Simulation summary

PET-OMat-S (machine-learned potential) gives Fe₂Pt₂Ni₇ in #12 a volume of 11.9 Å³ per atom.

PET-OMat-S (machine-learned potential) predicts that β-Co has a volume of 10.9 Å³ per atom. Measurements on it find a volume of 11.17 Å³/atom (diffraction).

r2SCAN predicts that Sc₆HfZr in #25 has a volume of 24.1 Å³ per atom.

HSE06 predicts that Rh3Zn2In in P4/mmm has a volume of 14.4 Å³ per atom.

HSE06 gives Au₄Ag₄Sn in #139 a volume of 18.2 Å³ per atom.

HSE06 gives Ti₂Rh in #139 (at 5 GPa) a volume of 14.7 Å³ per atom.

PBEsol predicts that ScCoTiSi₂ in #12 has a volume of 14.5 Å³ per atom.

vdW-DF2 gives SiO2 in C2/m a volume of 8.7 Å³ per atom. Experimentally, SiO2 (P3221) has a volume of 13.03 Å³/atom (diffraction).

PET-OMat-S (machine-learned potential) gives TaCrIrNi in #47 a volume of 13.8 Å³ per atom.

PBEsol gives ZrPd₅In in #123 a volume of 17.0 Å³ per atom.

PET-MAD-S 1.6 (machine-learned potential) gives Na2TlInBr4 in P2/m (P2/m order with 46% unlike pairs) a volume of 31.3 Å³ per atom.

PET-OMAD-S+D3(BJ) (machine-learned potential) gives Ga₈TeSe₄S₃ in #156 a volume of 22.4 Å³ per atom.

r2SCAN gives BaTi₂O₅ in #62 (+1.6% uniaxial strain along [010]) a volume of 13.8 Å³ per atom. As measured, unstrained BaTi2O5 (C2) has a volume of 12.70 Å³/atom (293 K, diffraction).

AM05 predicts that CoGe₂ in #136 (+3% biaxial strain in the (001) plane) has a volume of 16.7 Å³ per atom.

r2SCAN predicts that BaCaCu8P4 in C2/m (+0.75% biaxial strain in the (100) plane) has a volume of 16.5 Å³ per atom.

r²SCAN+D3(BJ) predicts that ZrSn₂S₄Se₂ in #8 (+1.6% uniaxial strain along [010]) has a volume of 24.5 Å³ per atom.

r²SCAN+D3(BJ) gives BiTe in #225 (+1.5% biaxial strain in the (001) plane) a volume of 34.0 Å³ per atom. In experiments on unstrained BiTe (Fm-3m), the volume is 33.85 Å³/atom (diffraction).

EAM (force field) gives Cu₂Al₅ in #166 a volume of 15.4 Å³ per atom.

r²SCAN+D3(BJ) gives CSe₂ in #64 (at 1 GPa) a volume of 26.1 Å³ per atom.

PBEsol predicts that MoAs2 in Cmc21 (at 6 GPa) has a volume of 16.1 Å³ per atom. In experiments on MoAs2 (C2) at ambient pressure, the volume is 16.77 Å³/atom (diffraction).

HSE06+D3(BJ) gives C₁₂H₁₂S₄ in #14 (at 2 GPa) a volume of 9.0 Å³ per atom. In experiments on C12H12S4 (P21/c) at ambient pressure, the volume is 10.66 Å³/atom (296 K, diffraction).

HSE06 predicts that Au₆CdPb in #25 has a volume of 19.3 Å³ per atom.

MACE-MPA-0 (machine-learned potential) gives SiC in #156 (-1% biaxial strain in the (11-20) plane) a volume of 10.4 Å³ per atom. As measured, unstrained SiC (R3m) has a volume of 10.33 Å³/atom (diffraction).

r²SCAN+rVV10 predicts that rock-salt GeSe (at 2 GPa) has a volume of 21.2 Å³ per atom. Experiment gives GeSe (Pnma) at ambient pressure a volume of 22.57 Å³/atom (diffraction).

PBEsol gives MgHg₂ZnTe₄ in #115 (-0.5% uniaxial strain along [001]) a volume of 32.4 Å³ per atom.

r2SCAN gives YbMnSb₂ in #129 (spins parallel) a volume of 23.5 Å³ per atom.

PBEsol predicts that Pb₃Cd₂Se₅ in #166 (+1% uniaxial strain along [11-20]) has a volume of 25.9 Å³ per atom.

r2SCAN predicts that TaV₂P₃ in #71 (at 3 GPa) has a volume of 14.4 Å³ per atom.

r²SCAN+rVV10 gives Sc₃Pd₄Zn₂ in #12 a volume of 16.6 Å³ per atom.

PBEsol predicts that V₂W₄C₃N₃ in #156 has a volume of 9.7 Å³ per atom.

r2SCAN gives Zr₄Nb₄Mo in #139 a volume of 19.8 Å³ per atom.

PBEsol predicts that Pb3Ge6C in R3m has a volume of 22.0 Å³ per atom.